When hexagonal TaNb<sub>5</sub>C<sub>6</sub> (P-6, hexagonal) ((0001) biaxial strain, ε = -1%) is calculated with DFT-r2SCAN, the volume is 12.1 Å³ per atom. When orthorhombic ScB<sub>2</sub>N<sub>3</sub> (Cmcm, orthorhombic) is calculated with rev-vdW-DF2, the volume is 9.5 Å³ per atom. When CoPd2Ni3 (Amm2) (-3.6% biaxial strain in the (001) plane) is calculated with PET-OMat-S (machine-learned potential), the volume is 12.1 Å³ per atom. When cubic Mn<sub>2</sub>Ta<sub>2</sub>O<sub>7</sub> (Fd-3m, cubic) is calculated with MACE-MPA-0 (machine-learned potential) (remark: not the ground state), the volume is 12.7 Å³ per atom. We ran PBE+U on rhombohedral Gd<sub>2</sub>Co<sub>15</sub>Ni<sub>2</sub> (R-3m, rhombohedral) and found that its volume is 12.8 Å³ per atom. We ran PET-OMat-S (machine-learned potential) on orthorhombic ordered W<sub>0.5</sub>Mo<sub>0.5</sub> (Cmmm, orthorhombic) and found that its volume is 16.0 Å³ per atom. We ran rSCAN on tetragonal ordered AlP<sub>0.75</sub>As<sub>0.25</sub> (I-42m, tetragonal) ((001) biaxial strain, ε = -1%) and found that its volume is 20.8 Å³ per atom. When tetragonal Tl<sub>2</sub>SbBi (P4/mmm, tetragonal) is calculated with PBE+D3(BJ), the volume is 29.5 Å³ per atom. We ran DFT (LDA) on Ge4N4OS (Cm) (-1% biaxial strain in the (001) plane) and found that its volume is 14.0 Å³ per atom. We ran PET-MAD-S 1.6 (machine-learned potential) on GaIn6As5Sb2 (R3m) and found that its volume is 29.4 Å³ per atom. When monoclinic ordered Mg<sub>0.5</sub>Cd<sub>0.25</sub>Zn<sub>0.25</sub>Te (Pm, monoclinic) (Pm ordered phase, 46% dissimilar pairs) is calculated with DFT-PBE, the volume is 33.6 Å³ per atom. When hexagonal LuAsSe<sub>2</sub>Te<sub>2</sub> (P-6m2, hexagonal) is calculated with PBE+D3(BJ), the volume is 26.0 Å³ per atom. When trigonal AlScO<sub>3</sub> (P3m1, trigonal) is calculated with DFT-PBE, the volume is 11.8 Å³ per atom. When AlScO3 (Pnma) is measured, the volume is 9.30 Å³/atom (diffraction). We ran PET-OMAD-S+D3(BJ) (machine-learned potential) on monoclinic La<sub>2</sub>TaSbO<sub>8</sub> (Cm, monoclinic) ((010) biaxial strain, ε = +1%) and found that its volume is 14.0 Å³ per atom. We ran r2SCAN+D3(BJ)-ATM+SOC on hexagonal TlGaS<sub>2</sub> (P-6m2, hexagonal) and found that its volume is 24.6 Å³ per atom. When tetragonal TlBiGe<sub>2</sub>N<sub>4</sub> (I-4, tetragonal) is calculated with MACE-MPA-0 (machine-learned potential) (remark: doubtful: it relaxed to a cell whose proportions differ from the given one's by over 8%), the volume is 15.3 Å³ per atom. We ran PET-MAD-S 1.6 (machine-learned potential) on orthorhombic AlSc<sub>2</sub>N<sub>3</sub> (Immm, orthorhombic) and found that its volume is 10.3 Å³ per atom. We ran DFT-PBE on KNaZn2F6 (Fm-3m) (at 12 GPa) and found that its volume is 12.1 Å³ per atom. When tetragonal ScNiO<sub>3</sub> (P4mm, tetragonal) is calculated with DFT (LDA), the volume is 10.0 Å³ per atom. When tetragonal ordered Ba<sub>0.5</sub>Sr<sub>0.5</sub>TiO<sub>3</sub> (I4mm, tetragonal) ((001) biaxial strain, ε = +2.4%) is calculated with rigid-ion Morse (force field), the volume is 12.8 Å³ per atom. We ran DFT-r2SCAN on tetragonal CoRu (P4/mmm, tetragonal) (remark: doubtful) and found that its volume is 12.2 Å³ per atom. When orthorhombic Sc<sub>2</sub>Fe<sub>3</sub>In<sub>9</sub> (Ama2, orthorhombic) is calculated with DFT-PBE, the volume is 20.7 Å³ per atom. When cubic Li<sub>2</sub>InPb (Fm-3m, cubic) ((001) biaxial strain, ε = +3%) is calculated with DFT-PBE, the volume is 21.9 Å³ per atom. We ran SevenNet-0 (machine-learned potential) on monoclinic ordered Cd<sub>0.5</sub>Zn<sub>0.5</sub>Ga<sub>2</sub>O<sub>4</sub> (C2/m, monoclinic) ((001) biaxial strain, ε = -0.5%) and found that its volume is 11.3 Å³ per atom. We ran PBE+D3(BJ) on monoclinic AuGaCl<sub>4</sub> (C2/m, monoclinic) and found that its volume is 23.5 Å³ per atom. We ran DFT-PBEsol on monoclinic ordered W<sub>0.6</sub>Mo<sub>0.4</sub>Si<sub>2</sub> (C2/m, monoclinic) (uniaxial strain ε = -1% along [001]) and found that its volume is 13.3 Å³ per atom. We ran DFT-PBEsol on Bi2Te (Cmce) (at 6 GPa) and found that its volume is 28.8 Å³ per atom. We ran MEAM (force field) on MnFeCo2 (Imm2) (-2.4% biaxial strain in the (001) plane) and found that its volume is 11.1 Å³ per atom. We ran Stillinger-Weber (force field) on Zn5S3Se2 (R3m) and found that its volume is 21.0 Å³ per atom. When rhombohedral ordered Mg<sub>0.5</sub>Zn<sub>0.5</sub>O (R-3m, rhombohedral) (uniaxial strain ε = -2% along [1-100]) is calculated with DFT-PBE, the volume is 9.8 Å³ per atom. We ran DFT-PBEsol on tetragonal V<sub>6</sub>Zn<sub>2</sub>CSe (P4/mmm, tetragonal) and found that its volume is 14.8 Å³ per atom. We ran optB88-vdW on SrH4O3 (Pmc21) (+0.8% biaxial strain in the (100) plane) and found that its volume is 9.3 Å³ per atom.